{"formula": "AuAlSe2", "sg": "Pmn21", "case": "+2.4% uniaxial strain along [100], other dimensions held", "xc": "DFT-LDA", "hole mass (harmonic mean over directions) [m_e]": 0.238}
{"formula": "SiGe₅N₈", "sg": "Pm", "case": "-1.5% (001) biaxial strain", "xc": "PBEsol+D3(BJ)", "remark": "doubtful", "hole mass (harmonic mean over directions) [m_e]": 4.688}
{"formula": "Hg₄CdTe₅", "sg": "R3m", "xc": "r²SCAN", "calculated band gap [eV]": 0.0, "expt.": "Hg0.8Cd0.2Te (alloy, F-43m): band gap = 0.16 eV (298 K, optical absorption)"}
{"formula": "Ge₄TeSe₃", "sg": "R3m", "xc": "GGA-PBEsol", "lattice constant a [Å]": 7.977, "lattice constant c [Å]": 10.08, "density [g/cm³]": 5.875, "mean distance to the nearest neighbour [Å]": 2.677, "shortest distance from Ge to its first shell of neighbours [Å]": 2.656, "longest distance from Ge to its first shell of neighbours [Å]": 3.059}
{"formula": "bismuth scandium oxide (BiScO₃)", "sg": "R3m", "xc": "LDA+U", "calculated band gap [eV]": 2.7}
{"formula": "Al3P2As", "sg": "I-4m2", "xc": "optB88-vdW", "remark": "doubtful: it includes the strain energy of another functional's geometry", "energy of formation [eV per atom]": -0.7}
{"formula": "Co2FeAl", "sg": "Fm-3m", "xc": "GGA-PBE", "volume [Å³ per atom]": 12}
{"formula": "beta-stannous selenide", "xc": "GLLB-SC", "remark": "doubtful: the k-points may have missed a band edge, or a crossing of bands", "calculated smallest direct gap [eV]": 1.107, "expt.": "SnSe (orthorhombic, Pnma): smallest direct gap = 1.2 eV (300 K)"}
{"formula": "AlZn", "sg": "R3̄m", "case": "(0001) in-plane biaxial strain of +3%, no out-of-plane cell relaxation", "xc": "PBE+D3", "remark": "without LO-TO splitting", "top optical phonon [cm⁻¹]": 273}
{"formula": "indium monoantimonide-I", "xc": "r²SCAN", "remark": "doubtful: so small a gap may close between the k-points", "calculated band gap [eV]": 0.0, "expt.": "band gap = 0.16 eV"}
{"formula": "VTa2NbN4", "sg": "P3m1", "case": "on the lattice of ZrTa2NbN4", "xc": "rev-vdW-DF2", "calculated band gap [eV]": 0.0}
{"formula": "AlGa₂As₃", "sg": "Imm2", "case": "(001) in-plane biaxial strain of +2%, no out-of-plane cell relaxation", "xc": "GGA-PBEsol", "calculated band gap [eV]": 0.5}